First-principles data

Calculations on the iron ruthenium iridium germanide FeRuIrGe [F-43m] with r2SCAN meta-GGA yield a volume of 14 Å3/atom.

As measured, MnTiO3 (R-3) has a volume of 10.89 Å³/atom (diffraction). Calculations on manganese titanate [R-3c] with r²SCAN+U yield a volume of 11 Å3/atom.

With r2SCAN meta-GGA, we obtain for Ag7Se3S [Cm] a volume of 22 Å3/atom.

With r²SCAN+rVV10, we obtain for Fr2ZnBr4 [P21/m] a volume of 38 Å3/atom.

Calculations on the radium lanthanum iridium oxide Ra4LaIr3O12 [C2/m] with r2SCAN meta-GGA yield a volume of 16 Å3/atom.

With r2SCAN meta-GGA, we obtain for Rh3Cu7 [C2/m] a volume of 12 Å3/atom.

Calculations on C15H10Br2N2O2 [P-1] with r²SCAN+rVV10 yield a volume of 11 Å3/atom.

Calculations on intermetallic Sc2Pd5Pt [Pbam] with r2SCAN meta-GGA yield a volume of 16 Å3/atom.

Calculations on Ba2LaTaO6 [C2/m] with r2SCAN meta-GGA yield a volume of 16 Å3/atom.

Calculations on intermetallic CaAg2Ga2 [P4/nmm] with r2SCAN meta-GGA yield a volume of 20 Å3/atom.

Calculations on Zr3Ru2Si4 [C2/m] with r2SCAN meta-GGA yield a volume of 16 Å3/atom.

With r2SCAN meta-GGA, we obtain for the lithium thallium uranium sulfide LiTl2US4 [P2/m] a volume of 25 Å3/atom.

Calculations on CsTlNpTe3 [P21/m] with r²SCAN+rVV10 yield a volume of 40 Å3/atom.

Calculations on intermetallic BaMgPtAg [R3m] with r2SCAN meta-GGA yield a volume of 26 Å3/atom.

In the lab, C15H19IN2O4S2 (P1) shows a volume of 10.76 Å³/atom (193 K, diffraction). Calculations on C15H19IN2O4S2 [P1] with r²SCAN+rVV10 yield a volume of 10 Å3/atom.

As measured, CeRh3 (Pm-3m) has a volume of 16.28 Å³/atom (diffraction). Calculations on intermetallic CeRh3 [Pm-3m] with r2SCAN meta-GGA yield a volume of 16 Å3/atom.